1. tetragonal BaScSn(100) slab in P4/nmm, tetragonal, 5.0 Å slab: EV93 computed bandgap 0.00 eV
2. monoclinic Hf3WC4 in C2/m, monoclinic: HISS+SOC computed bandgap 0.00 eV
3. Y2GaSi2 in Immm, (100) surface, 6.0 Å film: DFT-HSE06 computed bandgap 0.00 eV
4. HfTi4C2N3 in C2/m: r2SCAN+SOC computed bandgap 0.00 eV
5. tetragonal ScGeTe(100) slab in P4/nmm, tetragonal, 5.7 Å slab: AM05 computed bandgap 0.00 eV
6. CdHgS2 in Pna21, (100) surface, 14.3 Å film: DFT-HSE06 computed bandgap 1.67 eV
7. tetragonal Ti2NbRh3(110) slab in P4/mmm, tetragonal, 8.2 Å slab: HSEsol+SOC computed bandgap 0.00 eV
8. Na2TiO3, film, in (001) orientation,, t ≈ 8 Å, outermost Na atoms replaced with Li: DFT-HSE06 computed bandgap 5.26 eV
9. tetragonal Pt2ZnGa2(100) slab in P4/mbm, tetragonal, 13.9 Å slab: r2SCAN+SOC computed bandgap 0.00 eV
10. tetragonal Ta4NbC4 in I4/m, tetragonal: DFT-PBEsol computed bandgap 0.00 eV
11. tetragonal LaVO4(001) slab in I4_1/a, tetragonal, 14.8 Å slab: r2SCAN+SOC computed bandgap 3.44 eV [measured: bulk LaVO4 (monoclinic monazite, P21/c): band gap 3.4 eV (powder, 300 K, diffuse reflectance)]
12. tetragonal VW2GeSi5(110) slab in I4mm, tetragonal, 9.0 Å slab: DFT-HSE06 computed bandgap 0.00 eV
13. tetragonal Tm2Pd2In in P4/mbm, tetragonal: DFT-HSE06 computed bandgap 0.00 eV
14. tetragonal Hf4RuRh3(100) slab in I4/mmm, tetragonal, 11.3 Å slab: DFT (LDA) computed bandgap 0.00 eV
15. Pt5AgZn6 in Cmmm, (010) surface, 18.0 Å film: DFT-HSE06 computed bandgap 0.00 eV
16. orthorhombic Ca3FeN3(010) slab in Cmcm, orthorhombic, 9.9 Å slab: DFT-PBEsol computed bandgap 0.00 eV
17. cubic TiRhCuSn in F-43m, cubic: DFT-HSE06 computed bandgap 0.30 eV
18. V2SnPt2Se10 in Cm: HSE06+D3(BJ) computed bandgap 0.00 eV
19. orthorhombic Ni2Zr2Ge3(010) slab in Cmcm, orthorhombic, 8.5 Å slab: HISS computed bandgap 0.00 eV
20. monoclinic InSbSe in Cm, monoclinic, two-dimensional structure, 1-layer-thick film: r2SCAN+rVV10 computed bandgap 1.67 eV
21. rhombohedral Ni3Cu(11-20) slab in R-3m, rhombohedral, 3.7 Å slab: DFT-PBEsol computed bandgap 0.00 eV
22. orthorhombic BiGaO3(010) slab in Pmc2_1, orthorhombic, 17.6 Å slab: DFT-HSE06 computed bandgap 2.50 eV
23. orthorhombic Hf5Ru6Sn(001) slab in Immm, orthorhombic, 6.8 Å slab: N12 computed bandgap 0.00 eV
24. tetragonal Cs2PbCl2Br2 in I4/mmm, tetragonal: MS-PBEl computed bandgap 2.81 eV
25. orthorhombic RbBa2BiO5 in Immm, orthorhombic: DFT-PBEsol computed bandgap 1.53 eV
26. Hf6AlInP2 in Amm2: DFT-HSE06 computed bandgap 0.00 eV
27. trigonal RbLiSnBr6 in P312, trigonal: DFT-r2SCAN computed bandgap 2.38 eV
28. trigonal V4Cr2Mn3(10-11) slab in P-3m1, trigonal, 12.6 Å slab: DFT-PBEsol computed bandgap 0.00 eV
29. orthorhombic CaLaSi2(001) slab in Cmcm, orthorhombic, 9.8 Å slab: DFT-HSE06 computed bandgap 0.00 eV
30. Sc2Nb2BiAs in Cmcm: DFT-PBEsol computed bandgap 0.00 eV
31. Sr2CeO4 in Pbam, (010) surface, 5.1 Å film: DFT-HSE06 computed bandgap 3.92 eV
32. monoclinic Ag2GeTe3(010) slab in Cc, monoclinic, 6.7 Å slab: HSEsol+SOC computed bandgap 0.60 eV [measured: bulk Ag2GeTe3 (phase not stated): band gap 0.25 eV (existence of the compound disputed)]